Calculated properties

Sn4Pb2STe5 (space group P3m1) (-1.5% uniaxial strain along [11-20]) was studied in DFT-PBEsol (remark: doubtful: the cells may differ in a second way, such as a distortion that only some of them made, so their differences needn't come from the stated change), where its theoretical bandgap equals 0.00 eV.
WGaP (space group C2) (+3% biaxial strain parallel to (001)) was studied in DFT-PBEsol (remark: doubtful: it relaxed to a cell whose proportions differ from the given one's by over 8%), where its cell volume per atom equals 14.5 A^3/atom.
Within DFT-r2SCAN, Nb₈AlCr₃Mo₄ (space group Pm3̄m) (fixed Nb₈Ta₃AlMo₄ cell) is found to have an average nearest-neighbor distance of 2.791 angstrom and a mean distance d_avg of the 8 nearest atoms from the Cr site of 2.801 angstrom.
Ga₂AlP₃ (space group Cm) was studied in CHGNet 0.3.0 (machine-learned potential), where its cell volume per atom equals 20.8 A^3/atom.
Within vdW-DF, MgIn₂S₄ (space group P6₃mc) is found to have a theoretical smallest valence-to-conduction band gap at the same k-point of 0.405 eV.
AlAgF₆ (space group R3̄) (uniaxial [0001] strain of -3%, laterally clamped) was studied in DFT-PBEsol (remark: doubtful: the average over energy may be far from the value at the Fermi level itself, and can even change the other way), where its mean density of states in a window of roughly ±0.2 eV centred on EF equals 1.331 states/eV per atom.
Within DFT-PBEsol, RbCdCO₃F (space group P6̄m2) is found to have a cell volume per atom of 14.6 A^3/atom. Experiment gives RbCdCO3F (P-6c2) a volume of 15.23 Å³/atom (293 K, diffraction).
GeSiC₂ (space group R3m) (3 GPa) was studied in TASK, where its theoretical bandgap equals 0.00 eV.